First-principles data

We ran PBEsol on CsGaSe2 (space group No. 15) and found that its volume is 33.3 Å³/atom.

We ran GFN1-xTB (tight binding) on InGa2Al3P6 (space group No. 156) and found that its volume is 22.4 Å³/atom.

When Mo4S5Se3 (space group No. 156) is calculated with HSE06+D3(BJ), the volume is 17.4 Å³/atom.

When Zr2VAl3 (space group No. 166) (under uniaxial strain of +1.2% in the [0001] direction) is calculated with HSE12s, the volume is 18.1 Å³/atom.

We ran PET-MAD-S 1.6 (machine-learned potential) on ZrAuZn4 (space group P6/mmm) and found that its volume is 15.8 Å³/atom.

When zinc-blende MgSe (space group F-43m) is calculated with r²SCAN, the volume is 26.3 Å³/atom.

We ran r²SCAN on MgBe4S2Se3 (space group No. 160) and found that its volume is 17.7 Å³/atom.

When Ti4CoCuAl4 (space group No. 38) is calculated with EAM (force field) (remark: doubtful: it relaxed to a cell whose proportions differ from the given one's by over 8%), the volume is 16.1 Å³/atom.

When PdCu3 (space group No. 139) is calculated with MACE-MPA-0 (machine-learned potential), the volume is 12.9 Å³/atom. Measurements on PdCu3 (P4/mmm) find a volume of 12.50 Å³/atom (diffraction).

We ran PET-OMAD-S (machine-learned potential) on Be5STe4 (space group No. 44) and found that its volume is 20.3 Å³/atom.

We ran HSE06 on Nd2BiO2 (space group No. 139) and found that its volume is 22.9 Å³/atom.

When K2NaSb (space group No. 216) is calculated with PBEsol, the volume is 32.4 Å³/atom.

We ran HISS on KMg2Cd2Bi3 (space group No. 166) and found that its volume is 32.5 Å³/atom.

When HfZr4 (space group No. 71) (+2% (010) biaxial strain) is calculated with PET-MAD-S 1.6 (machine-learned potential), the volume is 23.7 Å³/atom.

When NiAs-type NbS (-1.5% (10-10) biaxial strain) is calculated with HISS, the volume is 14.9 Å³/atom. Experiment gives unstrained NbS (P63/mmc) a volume of 15.42 Å³/atom (diffraction).

When Cs5AuSOSe (space group No. 99) is calculated with LDA, the volume is 39.3 Å³/atom.